Simulation summary

With PET-MAD-S 1.6 (machine-learned potential), we obtain for KLaO₂ (#166) (P = 2.5 GPa) an atomic volume of 17.8 Å3/atom. Experimentally, KLaO2 (R-3m) at ambient pressure has a volume of 18.49 Å³/atom (diffraction). With rev-vdW-DF2, we obtain for C₂SiGe₃ (#44) a density of states within about 0.2 eV of the Fermi energy of 0.163 states/eV per atom. With DFT-PBEsol, we obtain for manganese telluride (#36) (uniaxially strained by +2.4% along [100], zero transverse strain) a highest Gamma-point phonon wavenumber of the calculated cell of 193.5 cm-1 and a highest spin moment of any atom of 4.168 μB. As measured, unstrained MnTe (NiAs type, P63/mmc) has an ordered moment of 5 μB (for Mn). With DD-r2SCANH+SOC, we obtain for CsZnTlF₄ (#107) a calculated minimum vertical band gap of 7.110 eV. With rev-vdW-DF2, we obtain for Hf2Zr2S3Se5 (P3m1) (-1.5% biaxial strain in the (0001) plane) a strain energy of 5.023 meV per atom and a mean in-plane stress (negative in compression) of -2.170 GPa. Calculations on B1 lead sulfide (ε_biax = -1% in the (111) plane) with DFT-r2SCAN yield a softest optical mode frequency at q = 0 (negative if unstable) of 35.51 cm-1. Calculations on Al₂AsP (#115) with GW (G₀W₀@r2SCAN) yield a calculated band-gap energy of 2.17 eV. With DFT-PBEsol, we obtain for Ru2NiAl3 (Cmmm) a calculated band-gap energy of 0.00 eV. Calculations on Ta₂PtTi₃ (#166) with PBEsol+DMFT yield a calculated band-gap energy of 0.00 eV. With DFT-PBEsol, we obtain for AuPdCuSn (#119) an atomic volume of 15.9 Å3/atom. With SevenNet-l3i5 (machine-learned potential), we obtain for Zr₃TiO₈ (#215) (ε_biax = -0.8% in the (001) plane) a strain energy of 1.588 meV per atom and a mean in-plane stress (negative in compression) of -2.828 GPa. With PET-OMat-S (machine-learned potential), we obtain for SnHfGe₂ (#156) a formation energy per atom of 0.22 eV/atom. Calculations on Mo₅Ir (#65) with PET-OMat-S (machine-learned potential) (remark: without LO-TO splitting) yield an ω_max(Γ) of 237 cm-1. With DFT-r2SCAN, we obtain for TaPd₂P₂ (#164) a density of states within about 0.2 eV of the Fermi energy of 0.446 states/eV per atom, a free-carrier plasma energy averaged over all directions of 5.135 eV, a ħω_p,ab of 4.956 eV, an intraband plasma energy for polarisation parallel to the c axis of 5.477 eV, a direction-averaged resistivity scaling figure of merit (ρ_0λ) of 11.69 10⁻¹⁶ Ω m² and a basal-plane resistivity scaling figure of merit (ρ_0λ) of 12.27 10⁻¹⁶ Ω m². Calculations on LiCO3 (R-3c) with DFT-r2SCAN yield a formation energy per atom of -1.45 eV/atom. With DFT (LDA), we obtain for Sc2Co2MnFeGe4 (C222) (remark: not the ground state; doubtful) a formation energy per atom of -0.52 eV/atom.